[HSE] ScSbSeTe₂, freestanding sheet, biaxially strained in plane by -2.4%: calculated energy gap = 1.42 eV
[r2SCAN+D3(BJ)] ordered In₀.₅Ga₀.₅S (P6̄m2, hexagonal): calculated energy gap = 1.56 eV
[PBE0] ScCu₃Se₃ (R3̄, rhombohedral), +1.5% equibiaxial strain in (0001): calculated energy gap = 2.47 eV
[GW (G0W0 from PBEsol)] Pb2ZrTiO6 (Pmm2): calculated energy gap = 3.78 eV
[HSE] Al2SeS, sheet, -0.75% biaxial strain in its plane: calculated energy gap = 2.86 eV
[PBE0] BaSrHf2O6 (P4/mmm): calculated energy gap = 5.96 eV
[GGA-PBEsol] ordered In₀.₅Ga₀.₅As₀.₃₇₅Sb₀.₆₂₅ (Pmm2, orthorhombic): calculated energy gap = 0.00 eV
[GGA-PBE] Ta₂O₅ (Pmmn, orthorhombic): calculated energy gap = 2.22 eV [expt.: Ta2O5 (phase not stated): band gap = 3.9 eV]
[revPBE] TlBr (F4̄3m, cubic), lattice parameters set to TlCl values: calculated energy gap = 2.85 eV [expt.: unstrained TlBr (cubic, Pm-3m): band gap = 2.68 eV (298 K)]
[B3PW91] BAs (P6₃/mmc, hexagonal): calculated energy gap = 0.00 eV [expt.: BAs (zincblende, F-43m): band gap = 1.82 eV]
[GGA-PBEsol] BiSb₅Se₉, freestanding sheet, in-plane uniaxial ε = +2.4%, ⊥ shortest lattice translation: calculated energy gap = 0.36 eV
[HSE06@PBE] wolframite-type MgWO₄, -3% equibiaxial strain in (010): calculated energy gap = 5.05 eV [expt.: unstrained MgWO4 (wolframite, monoclinic, P2/c): band gap = 4.06 eV]
[HSE] CuInP₂Se₆, freestanding sheet, +2% uniaxial strain along the shortest lattice vector: calculated energy gap = 1.55 eV
[GGA-PBEsol] ScAlO3 (R3), -1% biaxial strain in the (0001) plane: calculated energy gap = 4.47 eV
[GGA-PBE] LuTaO₄ (P2/c, monoclinic), +1.5% uniaxial strain parallel to [100]: calculated energy gap = 4.29 eV
[PBEsol+D3(BJ)] body-centered cubic Sr: calculated energy gap = 0.00 eV [expt.: Sr (fcc, Fm-3m): band gap = 0 eV (a metal, no gap)]